Simulation summary

With PBEsol, we obtain for tetragonal BMg3N3 in P4/mmm (-2.4% uniaxial strain parallel to [001]) (remark: without LO-TO splitting) a maximum zone-center phonon frequency (no LO-TO splitting) of 1760 cm⁻¹.

Calculations on rhombohedral ordered Hg0.25Zn0.75Se0.25Te0.75 in R3m with PBEsol yield an E_form of -0.4 eV/atom.

Calculations on hexagonal BP in P-6m2 (-1% uniaxial strain parallel to [1-100]) with rVV10 yield a computed direct gap E_g,dir of 0.816 eV. Experiment gives BP (F-43m) a smallest direct gap of 4.25 eV (film, photo- and electroreflectance).

With r²SCAN, we obtain for tetragonal Ba2BrInO3 in P4/nmm ((001) in-plane biaxial strain of +1%) a static dielectric constant ε_0 of 23.

With PBEsol, we obtain for monoclinic AuGeNaSe2 in P2/c an E_form of -0.4 eV/atom.

Calculations on tetragonal C3NTi4 in P4/mmm with PBEsol yield a lowest zone-centre optic mode frequency (negative when imaginary) of 208.2 cm⁻¹, a phonon resistivity ρ_ph perpendicular to c at T = 300 K of 15.74 μΩ cm, a 300 K lattice-scattering resistivity along c of 13.90 μΩ cm, an electron-phonon coupling constant λ of 0.361 and an electron mean free path (EMFP) at 300 K of 9.746 nm.

With Stillinger-Weber (force field), we obtain for trigonal Hg4S3Se3Zn2 in P3m1 ((0001) in-plane biaxial strain of -2.25%) (remark: without LO-TO splitting) a maximum zone-center phonon frequency (no LO-TO splitting) of 429 cm⁻¹.

With PBEsol+SOC, we obtain for trigonal ordered Sn0.25Ge1.75C in P3m1 (-0.5% uniaxial strain parallel to [11-20]) a DOS within ~0.4 eV of E_F of 0.157 states/eV per atom.

With r²SCAN, we obtain for orthorhombic HfSc2Te4 in Cmmm a mass per unit volume of 6.572 g cm⁻³, an average distance from each atom to its closest neighbor of 2.902 Å, an a-axis length of 8.384 Å, a b-axis lattice constant of 11.55 Å, a c lattice constant of 4.064 Å and a mean distance between the Te site and its first-shell neighbors of 2.916 Å.

Calculations on SnMo2S5Se in Cm (-3% biaxial strain in the (001) plane, other dimensions held) with rVV10 (remark: without LO-TO splitting) yield a maximum zone-center phonon frequency (no LO-TO splitting) of 436 cm⁻¹.

Calculations on tetragonal VZnZr2 in P4/mmm with optB88-vdW (remark: doubtful: it includes the strain energy of another functional's geometry) yield an E_form of -0.1 eV/atom.

Calculations on monoclinic CuO6Y3 in P2/m with r²SCAN yield a static dielectric constant ε_0 of 17.

With HISS+SOC, we obtain for tetragonal AuPd2V in P4/mmm (remark: without LO-TO splitting) a maximum zone-center phonon frequency (no LO-TO splitting) of 282 cm⁻¹.

Calculations on orthorhombic ordered YSBr0.5I0.5 in Pmm2 with r2SCAN+D3(BJ) yield an effective mass of electrons of 0.72 m_0.

Calculations on Zn2SeTe in P3m1 with Stillinger-Weber (force field) yield an average volume per atom of 26 Å³/atom.

With SevenNet-0 (machine-learned potential), we obtain for cubic ordered Mg1.75Zn0.25Sn in P-43m a bulk elastic modulus of 35 GPa.

Calculations on trigonal GaGeSbSe in P3m1 with LDA (remark: doubtful: it relaxed to a cell whose proportions differ from the given one's by over 8%; without LO-TO splitting) yield a maximum zone-center phonon frequency (no LO-TO splitting) of 286 cm⁻¹.

With PET-OMat-S (machine-learned potential), we obtain for rhombohedral CN5Nb6 in R32 an E_form of -1.0 eV/atom.

Calculations on hexagonal ordered LiBaP0.5As0.5 in P-6m2 with SCAN+rVV10 yield an E_form of -1.1 eV/atom.

Calculations on orthorhombic I3Rb2Tl in Immm ((001) in-plane biaxial strain of +1.5%) with HISS+SOC yield an average volume per atom of 49 Å³/atom.

Calculations on rhombohedral As4Ga4SZn in R3m with PBEsol (remark: without LO-TO splitting) yield a maximum zone-center phonon frequency (no LO-TO splitting) of 337 cm⁻¹.

With SevenNet-l3i5+D3(BJ) (machine-learned potential), we obtain for tetragonal BrCa2ClO2Zn in I4mm (remark: without LO-TO splitting) a maximum zone-center phonon frequency (no LO-TO splitting) of 610 cm⁻¹.

Calculations on tetragonal AlCu2Mo3 in P4/mmm with r2SCAN-L yield a DOS within ~0.2 eV of E_F of 0.585 states/eV per atom.

Calculations on rhombohedral Au3KNa2PSb in R3m with PBEsol yield a lowest zone-centre optic mode frequency (negative when imaginary) of 40.75 cm⁻¹.

Calculations on monoclinic C3InNSn3 in Pm with HSE06 (remark: without LO-TO splitting) yield a maximum zone-center phonon frequency (no LO-TO splitting) of 679 cm⁻¹.

With PBEsol, we obtain for TaMoCo6 in P-6m2 a DOS within ~0.2 eV of E_F of 0.995 states/eV per atom.

Calculations on A15 Cr3Ge ((111) in-plane biaxial strain of -3%) with HSE06 (remark: without LO-TO splitting) yield a maximum zone-center phonon frequency (no LO-TO splitting) of 366 cm⁻¹.

With r²SCAN, we obtain for monoclinic CaRb2Se4Th in P2/m an effective mass of electrons of 0.77 m_0.

Calculations on Zr3ScAg4Ga4 in C2/m with PBEsol yield a bulk elastic modulus of 113 GPa.

Calculations on NaCaSb in F-43m (on the lattice of NaCaAs) with LDA (VWN) yield a computed electronic band gap of 1.6 eV.

Calculations on orthorhombic ordered AlAs0.2Sb0.8 in Imm2 with r²SCAN yield an effective mass of electrons of 0.38 m_0.

With r²SCAN, we obtain for cubic Si in Ia-3 (pressure: 4.5 GPa) an a-axis length of 6.546 Å, a mass per unit volume of 2.660 g cm⁻³, an average distance from each atom to its closest neighbor of 2.306 Å, a minimum distance from Si to its nearest neighbors of 2.306 Å, a first-shell Si bond distance (max.) of 2.354 Å and a relative change in volume ΔV/V_0 of -4.311 %. When Si (Si-III (gamma), cubic, Ia-3) is measured, the density is 2.559 g/cm³ (metastable, after pressure release). When Si (dense form, cubic, Ia-3) at ambient pressure is measured, a = 6.64 Å.